First-principles data

Al3Ga3N4As2 [P3m1] / PET-MAD-S 1.6 (machine-learned potential) / modulus of rigidity (Hill average): 58.65 GPa / Hill-averaged Young's modulus: 152.7 GPa / stiffness matrix element C11: 192.1 GPa / stiffness matrix element C12: 83.23 GPa / stiffness matrix element C13: 90.01 GPa / stiffness matrix element C33: 256.1 GPa
alpha-quartz SiO2 [P3221], -0.5% biaxial strain in the (0001) plane / PET-OMAD-S+D3(BJ) (machine-learned potential) / volume per atom: 12.2 Å³ per atom [experiment: unstrained SiO2 (P3221): volume = 12.55 Å³/atom (diffraction)]
Mg2Pb2Se3Te [P3m1] / GGA-PBE / E_form: -0.73 eV/atom
VPtSSe3 [P3m1], +1.6% biaxial strain in the (0001) plane, other dimensions held / PBE+D3(BJ) / nearest-neighbor distance averaged over all atoms: 2.487 angstrom / shortest center-to-vertex distance in the Pt coordination polyhedron: 2.416 angstrom / maximum first-shell Pt–neighbour separation r_max: 2.489 angstrom